Computed values

NaLiTaNbO6 [C2], -2% biaxial strain in the (100) plane | DFT (PBE) (remark: doubtful) | conduction-band effective mass 3.32 m_e
cubic Rb2S [Fm-3m, cubic], using the K2S cell parameters | HSE06 hybrid DFT | calculated lowest direct bandgap 3.715 eV
orthorhombic La3NbO7 [Cmcm, orthorhombic], -3.6% biaxial strain parallel to (001) | r2SCAN meta-GGA | volume per atom 14.3 Å3/atom [lab value: unstrained La3NbO7 (Cmcm): volume 15.01 Å³/atom (diffraction)]
rhombohedral Sn2Pb5Si [R3m, rhombohedral] | PET-OMAD-S (machine-learned potential) (remark: without LO-TO splitting) | highest-frequency Γ mode without LO–TO splitting 287 cm⁻¹
orthorhombic Be3ZnO4 [Amm2, orthorhombic] | SevenNet-0 (machine-learned potential) | volume per atom 8.6 Å3/atom
CuBiBr2I2 [P2/m], at 1.5 GPa | r2SCAN+D3(BJ) (remark: doubtful) | hole eff. mass (directional harmonic avg.) 0.998 m_e
FeZnO2 [C2/m] | r2SCAN meta-GGA (remark: not the ground state; doubtful) | D(E) averaged from about 0.4 eV below to about 0.4 eV above EF 0.407 states/eV per atom
hexagonal BaSnS3 [P6_3/mmc, hexagonal] | DFT (PBEsol) (remark: doubtful: the gap is so narrow that the bands may be inverted) | hole eff. mass (directional harmonic avg.) 0.539 m_e
B2 TiCu [Pm-3m, cubic] | PET-OMat-S (machine-learned potential) | bulk modulus 123 GPa
monoclinic MgVAsO6 [Cm, monoclinic], 1.5 GPa | r2SCAN meta-GGA | unit-cell edge length a 9.073 Å | length of lattice vector b 3.513 Å | unit-cell edge length c 6.552 Å | crystallographic density Dx 4.191 g cm⁻³ | mean nearest-neighbour distance 1.750 Å | shortest As–neighbor distance in the first coordination shell 1.684 Å
orthorhombic Ba2FeVO6 [Pmm2, orthorhombic], -2.4% uniaxial deformation along [100] | DFT (PBEsol) | D(E) averaged from about 0.2 eV below to about 0.2 eV above EF 0.254 states/eV per atom | spin polarization P close to the Fermi level -42.28 % | highest spin magnetic moment among all atomic sites 3.154 μB | strain energy Es 4.453 meV atom⁻¹ | uniaxial stress (tension positive) -4.966 GPa
rock-salt SrS [Fm-3m, cubic], 6 GPa | HSE06@PBE | calculated lowest direct bandgap 3.860 eV [lab value: SrS (NaCl type, Fm-3m) at ambient pressure: smallest direct gap 4.83 eV (single crystal, 2 K, direct gap at X point)]
trigonal LaYO3 [P3m1, trigonal], 10 GPa | TASK | calculated E_gap 5.50 eV
tetragonal TaRhCo2 [P4/mmm, tetragonal] | DFT (PBE) | volume per atom 13.0 Å3/atom
wurtzite ZnTe [P6_3mc, hexagonal] | DFT (PBEsol) | bulk modulus 50 GPa [lab value: ZnTe (F-43m): bulk modulus 50.9 GPa]
Sn2SSe [Amm2] | rVV10 | calculated lowest direct bandgap 0.553 eV